Computed values

formula	symmetry	system	theory	result	observed
trigonal HfPd2Pt6	P-31m	-	r2SCAN	crystal density 18.53 g/cm3; energy relative to competing phases 31 meV per atom; E_coh 5.92 eV atom⁻¹; density of states at the Fermi energy 0.96 per eV per atom	-
rhombohedral CaCoSc2SbI4	R3m	-	r²SCAN+rVV10	formation enthalpy -1.30 eV atom⁻¹	-
hexagonal W4Ga2C3	P-6m2	-	r2SCAN	magnetic moment 0.00 Bohr magnetons per atom	-
tetragonal YRu2P2	I4/mmm	-	r2SCAN	shear modulus G 107 GPa; Young's modulus (Y) 267 GPa	-
tetragonal YRu2Ge2	I4/mmm	-	r2SCAN	average surface energy γ_avg of the Wulff particle 1.65 J m-2; Wulff area fraction of the main facet family 40 %; flatness of the Wulff construction 1.55; elongation ratio of the Wulff shape 1; Wulff shape sphericity Ψ 0.93; nanoparticle formation energy (size 5 nm) -0.470 eV atom⁻¹	-
rhombohedral Al3SbTe3	R3m	neutral Al-site vacancy (V(Al)), Al-rich regime	r²SCAN+rVV10	E_form 1.77 eV	-
orthorhombic CdBe3Te4	Pmn2_1	(100) surface	r²SCAN+rVV10	surface energy 0.44 J m-2	-
triclinic K12Pd3Pt(HSO3)4(SO3)4Cl8	P1	-	r2SCAN	V/N 18.5 Å³ per atom	-
K2Pt2In	Immm	(100) surface	RPBE	RPBE molecular adsorption energy of CO2 -0.68 eV	-
Sn2TeSe	Pmc21	-	r2SCAN	V/N 31.2 Å³ per atom	-
NaHf2SnB3	P-6m2	-	r2SCAN	V/N 14.9 Å³ per atom	-
orthorhombic BaO	Cmcm	-	HSE06+D3	computed minimum direct band gap 4.03 eV; computed energy gap including spin-orbit interaction 3.74 eV; crystal density 6.28 g/cm3; energy relative to competing phases 123 meV per atom	BaO (NaCl type, Fm-3m): smallest direct gap 3.98 eV (single crystal, 2 K, direct gap at X point); BaO (rock salt, Fm-3m): density 6.001 g/cm³ (296 K, X-ray density); BaO (rocksalt, Fm-3m): band gap 4.0 eV
monoclinic Fe8Ga	C2/m	(20-1) surface	r2SCAN	surface energy 2.37 J m-2	-
tetragonal Rh2PdGa4	P4/mmm	-	BEEF-vdW	V/N 16.1 Å³ per atom	-
γ''-NbNi3	I4/mmm	-	r2SCAN	formation enthalpy -0.27 eV atom⁻¹	NbNi3 (Pmmn): formation enthalpy -130 kJ/mol (give or take 0.049, by calorimetry)
tetragonal Rb3Ca2F7	I4/mmm	-	HSE06	computed VBM–CBM gap 8.31 eV	-
cubic ordered In0.5Al0.5F3	Fm-3m	-	HSE06	computed minimum direct band gap 7.53 eV; computed energy gap including spin-orbit interaction 7.52 eV	-
tetragonal LiBC	I4_1md	(100) surface	r2SCAN	surface energy 1.10 J m-2	-
rhombohedral KNa2LaPd6B2	R3m	-	r2SCAN	formation enthalpy -0.41 eV atom⁻¹	-
hexagonal ZrRe3N6	P6_3/mcm	-	r2SCAN	magnetic moment 0.00 Bohr magnetons per atom	-
rhombohedral Lu6WO12	R-3	-	r2SCAN	V/N 12.8 Å³ per atom	-
rhombohedral TiVN2	R-3m	-	PBEsol	magnetic moment 0.00 Bohr magnetons per atom	-
tetragonal NaY2Au4	I4/mmm	-	r2SCAN	compression modulus 40 GPa	-
tetragonal LiMgBN2	I-4m2	-	r2SCAN	shear modulus G 26 GPa; Young's modulus (Y) 70 GPa	-